DFT results

Task: estimate the r2SCAN result for CaO.
Answer: cell volume per atom 14 A^3/atom
In the lab, it shows a volume of 13.92 Å³/atom (300 K, diffraction).

Q: What does HSE06 give for CsRbThSrS4 (space group #10)?
A: The avg. NN distance at the Sr site (6 neighbors) is 3.015 Å.

Task: estimate the LDA result for GaAl2P3 (space group #71).
Answer: frequency of the lowest Γ-point optical mode (negative values denote imaginary frequencies) 100.8 cm-1

Q: What does PET-OMAD-S (machine-learned potential) give for CaSn3Se4 (space group #221)?
A: The polycrystalline transverse sound velocity is 2.061 km/s and the θD^el is 231.0 K.

Task: estimate the r2SCAN result for TaAu (space group #67) (remark: without LO-TO splitting).
Answer: highest optical phonon frequency at Γ 184 cm-1

Task: estimate the r2SCAN result for tetragonal perovskite PbTiO3 (remark: doubtful: two programs disagree under PBEsol).
Answer: Voigt-Reuss-Hill Poisson ratio ν_VRH 0.254 and longitudinal wave velocity of the polycrystalline aggregate 4.030 km/s
As measured, PbTiO3 (P4mm) has a Poisson's ratio of 0.2 (perovskite, ceramic, approximate).

Task: estimate the r²SCAN+D3(BJ) result for 1T-PtSe2 (space group #164) (+0.75% shear deformation between [11-20] and [0001]) (remark: without LO-TO splitting).
Answer: highest optical phonon frequency at Γ 228 cm-1

Task: estimate the DD-r²SCANH result for 4H-SiC (space group #186) ((11-20) plane strained biaxially by -1.5%, remaining dimensions unchanged).
Answer: theoretical band gap 3.4 eV
Measurements on unstrained SiC (4H, P63mc) find a band gap of 3.26 eV (indirect).